Calculated properties

We ran HSE06 on PtFeTi2 (110) [P4/mmm] (6.0 Å thick) and found that its electronic DOS in a window of about ±0.2 eV centered on the Fermi energy is 0.474 states/eV per atom.

We ran HSE06 on the (11-20) surface of CoNi3 [P-6m2] (3.7 Å film) (remark: doubtful: the cells may be in different spin or electronic states, so their differences needn't come from the stated change) and found that its total magnetic moment per atom is 1.17 μ_B/atom.

In the lab, bulk Co2LaAsN (Cmcm) shows a band gap of 0 eV (metallic, no gap). We ran HSEsol on Co2LaAsN (100) [Cmcm] (3.7 Å thick) and found that its calculated electronic band gap is 0.00 eV.

We ran r2SCAN on the (10-11) surface of ZrMn6Ge6 [P6/mmm] (11.5 Å film) and found that its electronic DOS in a window of about ±0.2 eV centered on the Fermi energy is 0.508 states/eV per atom, its spin polarization near the Fermi level is -1.05 % and its maximum site-projected spin moment is 3.687 μ_B.

We ran HSE06 on a neutral missing Cu atom (v_Cu) in PtCuF6 [P-31c] (48-atom supercell) and found that its net spin magnetization integrated over the cell is 7 μ_B and its maximum site-projected spin moment is 1.140 μ_B.

When MgCaSrAsSb (100) [Cmc2_1] (9.0 Å thick) is calculated with vdW-DF3-opt2, the ionization potential is 3.93 eV.

When Ga3AuSc4 (110) [P4/mmm] (9.4 Å thick) is calculated with PBEsol, the electronic DOS in a window of about ±0.2 eV centered on the Fermi energy is 0.869 states/eV per atom.

We ran LDA on a sheet of SnHf2SSe5 [Cm] (1-layer slab) (remark: doubtful: the gap is so narrow that the bands may be crossed or inverted) and found that its calculated electronic band gap is 0.11 eV.

When the (100) surface of Ti3Pd7 [C2/m] (6.9 Å film) is calculated with r2SCAN, the WF is 3.58 eV.

When Fe at the Zn position (Fe_Zn) (next to 4 Se) in Zn3SSe2 [P31m] (site fraction 1/18) is calculated with HSE06 (remark: doubtful), the calculated width of the largest electronic gap close to E_F is 2.433 eV.

We ran Stillinger-Weber (force field) on Zn6Cd2SeSTe6 [Cm] and found that its G_VRH is 23.68 GPa, its VRH Young's modulus is 62.05 GPa, its frequency of the highest optical mode at Γ in the computed cell is 404.2 1/cm, its formation energy referenced to the R3m phases of CdZn3SeTe3 and CdZn3STe3 is -0.034 meV per atom, its Poisson's ratio ν_H in the Hill approximation is 0.310 and its longitudinal wave velocity of the polycrystalline aggregate is 3.931 km/s.

When a neutral interstitial B atom (B_i) in Cu2Sr5O8 [I4/mmm] (45 atoms per supercell, pure elements as reference) is calculated with r2SCAN+D3(BJ)-ATM (remark: doubtful: it includes the strain energy of another functional's geometry), the defect formation enthalpy ΔH_f is -3.61 eV.

When Cu2La2SrBaS6 [Amm2] is calculated with PBEsol, the strong-absorption onset (α = 10 μm⁻¹) is 2.772 eV, the 589 nm reflectivity is 26.04 %, the n(589 nm) is 3.079, the optical extinction coefficient at a wavelength of 589 nm is 0.118, the n(193 nm) is 2.199 and the optical extinction coefficient at a wavelength of 193 nm is 1.742.

When NbTaTi2C4 [Pmm2] is calculated with r2SCAN, the electronic DOS in a window of about ±0.4 eV centered on the Fermi energy is 0.295 states/eV per atom.

Experimentally, MnAl (τ, P4/mmm) has an ordered moment of 1.94 μB (for Mn). When MnAl [Pm-3m] is calculated with PBEsol, the electronic DOS in a window of about ±0.4 eV centered on the Fermi energy is 0.975 states/eV per atom, the spin polarization near the Fermi level is -76.44 % and the maximum site-projected spin moment is 1.847 μ_B.

When Hg2Rb4O (010) [C2/m] (10.7 Å thick) is calculated with PBEsol, the WF is 2.07 eV.

We ran r2SCAN on A15 Nb3Al [Pm-3n] and found that its electronic DOS in a window of about ±0.4 eV centered on the Fermi energy is 1.203 states/eV per atom.

When AlGa4InSb6 (010) [Cm] (6.5 Å thick) is calculated with PBEsol, the conduction band minimum below the vacuum level is 4.45 eV.

We ran r2SCAN on HfMnSb2 (10-10) [P-3m1] (13.7 Å thick) and found that its electronic DOS in a window of about ±0.2 eV centered on the Fermi energy is 0.495 states/eV per atom, its spin polarization near the Fermi level is 11.41 % and its maximum site-projected spin moment is 3.885 μ_B.

We ran BEEF-vdW on a neutral Mg interstitial in MgLa2Au3Ga4 [P-4m2] (30-atom cell, from the pure elements) (remark: doubtful: it includes the strain energy of another functional's geometry) and found that its defect formation enthalpy ΔH_f is 2.38 eV.

We ran r2SCAN on a neutral interstitial H atom (H_i) in ReIn6O12 [R-3] (38 atoms per supercell, pure elements as reference) and found that its defect formation enthalpy ΔH_f is -0.03 eV.

When neutral antisite Pb on the P sublattice (Pb_P) in PbGeP2O8 [C2/c] (48-atom supercell) is calculated with r2SCAN, the average displacement of first-nearest-neighbor atoms away from the defect site is 0.419 angstrom and the maximum host-atom displacement is 0.864 angstrom.

When a neutral Pt-on-Ir antisite in Mg3Ir2PtIn3 [P-62m] (27-atom cell, from the pure elements) is calculated with r2SCAN, the defect formation enthalpy ΔH_f is -0.84 eV.

We ran BEEF-vdW on Zr substituting for Ti in TiTaCo3Cu [R3m] (1 in 4) (remark: doubtful: it includes the strain energy of another functional's geometry) and found that its ΔE_sub is -0.06 eV.

When NpCs2Br6 [Fm-3m] is calculated with PET-OMat-S (machine-learned potential), the mean atomic volume is 41.6 Å3/atom.

When a neutral Sn self-interstitial (Sn_i) in SnSc3N2 [P6_3/mmc] (36 atoms per supercell, pure elements as reference) is calculated with MACE-MPA-0 (machine-learned potential), the defect formation enthalpy ΔH_f is 4.66 eV.

We ran PET-OMat-S (machine-learned potential) on Pd4WV [P4/mmm] and found that its enthalpy of formation is -0.16 eV/atom.

When substitutional As (As_Ir) in Ir (iridium) [I4/mmm] (site fraction 1/36) is calculated with HSE06, the electronic DOS in a window of about ±0.4 eV centered on the Fermi energy is 0.705 states/eV per atom.

When the (11-20) surface of CsTlTe [P3m1] (14.9 Å film) is calculated with HSE06, the calculated electronic band gap is 1.52 eV.

When In2IrBa (001) [Cmcm] (12.1 Å thick) is calculated with WC, the WF is 3.57 eV.

We ran r2SCAN on Ti at the Sc position (Ti_Sc) in CrB-type scandium monosilicide (site fraction 1/14) and found that its lattice parameter along the a axis is 3.965 angstrom, its b-axis lattice constant is 9.859 angstrom, its lattice parameter c is 3.659 angstrom, its average distance from the dopant site to its 7 nearest neighbors is 2.749 angstrom and its ΔV/V (per-atom volumes) is -1.391 %.

We ran r2SCAN on Al at the Cd position (Al_Cd) in CdNaK2F6 [I4/m] (site fraction 1/4) and found that its ΔE_sub is -9.11 eV.